DFT results

AsS2Sc (C2/c, #15) / HSE06 (remark: doubtful: it includes the strain energy of another functional's geometry) / formation energy per atom: -1.1 eV atom⁻¹
ScSe (P63/mmc, #194) / r2SCAN / near-Fermi-level density of states (DOS, window half-width ≈ 0.4 eV): 0.659 states/eV per atom / frequency of the highest optical mode at Γ in the computed cell: 255.6 cm⁻¹
Hf4PtPd (P4/mmm), +2.4% uniaxial strain along [001] / r2SCAN / volume per atom: 19 A^3/atom
Ni4W (I4/m, #87) / vdW-DF3-opt1 / volume per atom: 11 A^3/atom; vs measured: volume = 11.67 Å³/atom (diffraction)
MoN3Ta2 (R32, #155), +1% uniaxial strain along [0001] / HISS / calculated band gap: 0.0 eV
Li3Tl (Fm-3m, #225) / rVV10 / calculated band gap: 0.0 eV
Cu4LiRh (F-43m, #216) / PBEsol / volume per atom: 12 A^3/atom
BiCdCs (P4/nmm, #129) / PBEsol / lowest zone-center optical phonon frequency (negative if imaginary): 23.33 cm⁻¹